DFT results

[r2SCAN meta-GGA] LiBiTi2O6 (P4/mmm, tetragonal): mean atomic volume = 11.5 Å^3/atom
[rSCAN] cubic LaH2: mean atomic volume = 15.1 Å^3/atom; vs expt.: volume 15.00 Å³/atom (diffraction)
[PET-OMat-S+D3(BJ) (machine-learned potential)] CuPt-ordered GaP0.5As0.5: mean atomic volume = 21.5 Å^3/atom
[DFT (PBE)] MgHg3S3Se (Pm, monoclinic): mean atomic volume = 26.9 Å^3/atom
[MACE-MPA-0 (machine-learned potential)] ordered Hg0.8Zn0.2S (R3m, rhombohedral), (10-10) in-plane biaxial strain of -0.8%: mean atomic volume = 25.5 Å^3/atom
[optB86b-vdW] bcc Ta: mean atomic volume = 17.9 Å^3/atom; vs expt.: volume 18.06 Å³/atom (diffraction)
[MACE-MPA-0+D3(BJ) (machine-learned potential)] anti-La2O3-type Mg3Sb2, (0001) in-plane biaxial strain of -0.75%: mean atomic volume = 25.3 Å^3/atom; vs expt.: unstrained Mg3Sb2 (P-3m1): volume 26.18 Å³/atom (diffraction)
[DFT (PBE)] β-PbO2: mean atomic volume = 15.4 Å^3/atom; vs expt.: volume 13.87 Å³/atom (diffraction)
[DFT (PBEsol)] ordered AlP0.5As0.5 (R3m, rhombohedral), (0001) in-plane biaxial strain of -1%: mean atomic volume = 21.3 Å^3/atom
[DFT (PBE)] SnGeSi (Imm2, orthorhombic), uniaxially strained by +2% along [100]: mean atomic volume = 26.8 Å^3/atom
[optB88-vdW] WReSe4 (P2_1/m, monoclinic), external pressure of 6 GPa: mean atomic volume = 19.6 Å^3/atom
[MACE-MPA-0 (machine-learned potential)] TaCoTi (P3m1, trigonal): mean atomic volume = 14.7 Å^3/atom
[PET-OMAD-S+D3(BJ) (machine-learned potential)] 3R-WS2 (R3m, rhombohedral), (0001) in-plane biaxial strain of -3.6%: mean atomic volume = 15.5 Å^3/atom; vs expt.: unstrained WS2 (R3m): volume 17.74 Å³/atom (diffraction)
[PET-MAD-S 1.6 (machine-learned potential)] Nb3WO8 (P2/m, monoclinic), (001) in-plane biaxial strain of -1%: mean atomic volume = 11.5 Å^3/atom
[DFT (PBEsol)] L10 VIr, (001) in-plane biaxial strain of +1.5%: mean atomic volume = 13.7 Å^3/atom; vs expt.: unstrained VIr (P4/mmm): volume 14.00 Å³/atom (diffraction)
[PBE+D3(BJ)] PbBi2Nb2O9 (I4/mmm), at 16 GPa: mean atomic volume = 12.2 Å^3/atom; vs expt.: PbBi2Nb2O9 (I4/mmm) at ambient pressure: volume 13.78 Å³/atom (diffraction)
[GFN1-xTB (tight binding)] Ti5NbC3N3 (P3m1, trigonal), uniaxially strained by -2% along [1-100]: mean atomic volume = 8.9 Å^3/atom
[DFT (PBEsol)] IrCu2Al6 (P2/m, monoclinic), external pressure of 12 GPa: mean atomic volume = 14.9 Å^3/atom
[MACE-MPA-0+D3(BJ) (machine-learned potential)] ZrNBr (Pmmn, orthorhombic), (001) in-plane biaxial strain of -1.6%: mean atomic volume = 20.8 Å^3/atom; vs expt.: unstrained ZrNBr (Pmmn): volume 21.37 Å³/atom (diffraction)
[r²SCAN+D3(BJ)-ATM] ordered Sn1.5Ge1.5N4 (R-3m, rhombohedral): mean atomic volume = 11.4 Å^3/atom
[PET-OMat-S (machine-learned potential)] CoNiGeSi (P4mm, tetragonal): mean atomic volume = 12.3 Å^3/atom
[AM05] SiC (Cm): mean atomic volume = 10.4 Å^3/atom; vs expt.: SiC (R3m): volume 10.35 Å³/atom (diffraction)
[SevenNet-l3i5+D3(BJ) (machine-learned potential)] orthorhombic perovskite SrZrO3 (Pnma, orthorhombic), (001) in-plane biaxial strain of +1.5%: mean atomic volume = 14.3 Å^3/atom; vs expt.: unstrained SrZrO3 (Pnma): volume 13.79 Å³/atom (diffraction)
[Tersoff (force field)] ordered Ge0.75Si0.25 (C2/m, monoclinic): mean atomic volume = 21.9 Å^3/atom
[PET-OMat-S (machine-learned potential)] ordered Hf0.5Zr0.5O2 (P-4m2, tetragonal), external pressure of 6 GPa: mean atomic volume = 11.0 Å^3/atom
[DFT (PBE)] cubic AlN (F-43m, cubic), uniaxially strained by +2% along [001]: mean atomic volume = 10.7 Å^3/atom; vs expt.: unstrained AlN (P63mc): volume 10.43 Å³/atom (diffraction)
[DFT-LDA] MgZnSSe (P3m1, trigonal): mean atomic volume = 21.7 Å^3/atom
[DFT (PBEsol)] Ni3Ag2Cu3Al4 (P3m1): mean atomic volume = 12.9 Å^3/atom
[r2SCAN meta-GGA] YSc2InN4 (P2/m, monoclinic), (001) in-plane biaxial strain of +2.4%: mean atomic volume = 13.0 Å^3/atom
[MACE-MPA-0 (machine-learned potential)] K2PbHfO4 (P-3m1, trigonal): mean atomic volume = 18.7 Å^3/atom
[DFT-LDA] monoclinic ZrO2 (P2_1/c, monoclinic): mean atomic volume = 11.4 Å^3/atom; vs expt.: volume 11.88 Å³/atom (diffraction)
[DFT (PBEsol)] InAl3O6 (R32), R3 order with 38% unlike pairs: mean atomic volume = 9.5 Å^3/atom